DFT results

When cubic carbon (space group Fd-3m) is calculated with r²SCAN+D3(BJ)-ATM, the mean electronic relative permittivity is 5.783, the long-wavelength refractive index (mean over directions) is 2.405 and the birefringence (extraordinary less ordinary index) is 0.000. Measurements on it find an electronic permittivity of 5.66 (diamond) and a refractive index of 2.417 (diamond, visible light). Measurements on C (graphite, P63/mmc) find a size of the birefringence of 0.5 (single crystal).
We ran PBEsol on alpha-PbO2-type germanium dioxide (space group Pbcn) and found that its mean electronic relative permittivity is 4.590 and its long-wavelength refractive index (mean over directions) is 2.142. Experimentally, GeO2 (P42/mnm) has an electronic permittivity of 4.1 (in the basal plane). Experimentally, GeO2 (amorphous) has a refractive index of 1.603 (at 656 nm).
When NaLi2TaO4 (space group C2/m) is calculated with r²SCAN+D3(BJ)-ATM, the mean electronic relative permittivity is 3.516 and the long-wavelength refractive index (mean over directions) is 1.875.
We ran PBEsol on tetragonal Br2CsF4GeRb (space group I-4m2) and found that its mean electronic relative permittivity is 2.370, its long-wavelength refractive index (mean over directions) is 1.539 and its birefringence (extraordinary less ordinary index) is 0.077.
We ran r²SCAN+D3(BJ) on hexagonal Br2HK (space group P6_3/mmc) and found that its mean electronic relative permittivity is 2.326, its long-wavelength refractive index (mean over directions) is 1.525 and its birefringence (extraordinary less ordinary index) is 0.258.
When cubic perovskite rubidium tantalate (in the KTaO3 lattice) is calculated with r2SCAN, the mean electronic relative permittivity is 5.104, the long-wavelength refractive index (mean over directions) is 2.259 and the birefringence (extraordinary less ordinary index) is 0.000.
When trigonal cadmium telluride (space group P3m1) is calculated with PBEsol (remark: doubtful), the mean electronic relative permittivity is 8.966 and the long-wavelength refractive index (mean over directions) is 2.994. In experiments on CdTe (F-43m), the electronic permittivity is 7.2 (optical dielectric constant) and the refractive index is 2.7 (at 3000 nm).
When monoclinic OSSe2Si2 (space group C2) is calculated with r²SCAN+D3(BJ), the mean electronic relative permittivity is 4.572 and the long-wavelength refractive index (mean over directions) is 2.138.